- Lu2Co15Ni2 (R-3m): r²SCAN net magnetic moment μ 1.4 Bohr magnetons per atom
- Li-Sc-Pd-Sn compound Li<sub>3</sub>Sc<sub>3</sub>Pd<sub>2</sub>Sn<sub>3</sub> (No. 156): r²SCAN mean atomic volume 18 Å³/atom
- Nb4FeGe (P4/mcc): r²SCAN crystallographic density D<sub>x</sub> 8.36 g/cm^3, energy above the convex hull of competing phases 92 meV per atom, cohesive energy 5.89 eV per atom, Fermi-level density of states 0.88 per eV per atom
- CuAu-I In<sub>0.5</sub>Al<sub>0.5</sub>As: r²SCAN net magnetic moment μ 0.0 Bohr magnetons per atom
- YRuGe (P4/nmm): GGA-PBE mean atomic volume 20 Å³/atom
- thallium copper iron chloride (Tl<sub>2</sub>CuFeCl<sub>6</sub>) (No. 14): r²SCAN+U+rVV10 largest atom-resolved magnetic moment 3.45 μ_B, J<sub>s</sub> 0.15 T, lowest energy among non-FM spin configurations, referenced to FM 26 meV per magnetic atom
- CsTa3O6(SeO3)2 (P-3m1): HSE06 mean atomic volume 16 Å³/atom [measured: volume 15.47 Å³/atom (293 K, diffraction)]
- FeCrO4F (C2/c): r²SCAN+U crystallographic density D<sub>x</sub> 3.43 g/cm^3, energy above the convex hull of competing phases -5 meV per atom